First-principles data

GW (G₀W₀@PBEsol) run on Al₃BN₄ [No. 6], at 8 GPa finished: calculated band gap = 5.93 eV
LDA run on Y₂Sc₂InN₅ [No. 12] finished: lattice constant a = 10.74 Å, lattice constant b = 3.282 Å, lattice constant c = 8.049 Å, density = 6.041 g/cm³, mean distance to the nearest neighbour = 2.267 Å, β of the conventional cell = 118.7 °
PET-OMat-S+D3(BJ) (machine-learned potential) run on Mg3HgS3Se [Pm] finished: volume = 23.9 Å³ per atom
MACE-MPA-0 (machine-learned potential) run on In₅GaNAs₅ [No. 8] finished: energy of formation = -0.14 eV per atom
optB88-vdW run on ordered NaBr₀.₇₅Cl₀.₂₅ [No. 221], -1% biaxial strain in the (001) plane finished: mean electron mass = 0.33 electron masses
LDA run on osmium (Os) [No. 194], +1% uniaxial strain along [11-20] finished: volume = 13.8 Å³ per atom [lab value: unstrained Os (P63/mmc): volume = 13.99 Å³/atom (diffraction)]
WC run on Ba₂TiSnO₆ [No. 123] (remark: doubtful) finished: mean electron mass = 0.66 electron masses
GGA-PBEsol run on ordered CdS₀.₂₅Se₀.₅Te₀.₂₅ [No. 25] finished: lattice constant a = 4.342 Å, lattice constant b = 4.344 Å, lattice constant c = 12.18 Å, density = 5.544 g/cm³, mean distance to the nearest neighbour = 2.627 Å, shortest distance from Se to its first shell of neighbours = 2.638 Å
MACE-MPA-0 (machine-learned potential) run on TiNiGe half-Heusler finished: energy of formation = -0.63 eV per atom
LDA run on CoPdSi₂ [No. 4], +1.2% uniaxial strain along [100] finished: calculated band gap = 0.00 eV
MACE-MPA-0 (machine-learned potential) run on SrGeTi₂O₆ [No. 99] (remark: doubtful: it relaxed to a cell whose proportions differ from the given one's by over 8%) finished: volume = 14.1 Å³ per atom
HSE06@PBE run on CSi₂N₄ [No. 11], +2% uniaxial strain along [010] finished: calculated band gap = 3.24 eV
GGA-PBE run on CrB-type HfAl, at 15 GPa finished: density of states within about 0.2 eV of the Fermi level = 0.522 states/eV per atom, mean Fermi velocity = 4.956 10⁵ m/s
TPSS run on spinel MnRh₂O₄ (remark: doubtful: it includes the strain energy of another functional's geometry) finished: energy of formation = -0.98 eV per atom
GGA-PBEsol run on CoNiGeSi [No. 11], +2% biaxial strain in the (010) plane finished: lattice constant a = 5.346 Å, lattice constant b = 3.098 Å, lattice constant c = 5.952 Å, density = 7.355 g/cm³, mean distance to the nearest neighbour = 2.287 Å, shortest distance from Ni to its first shell of neighbours = 2.293 Å
GW (G₀W₀@PBE) run on zinc-blende aluminum phosphide [No. 216], on the lattice of GaP finished: calculated smallest direct gap = 4.052 eV [lab value: unstrained AlP (F-43m): smallest direct gap = 3.6 eV (298 K, at zone centre)]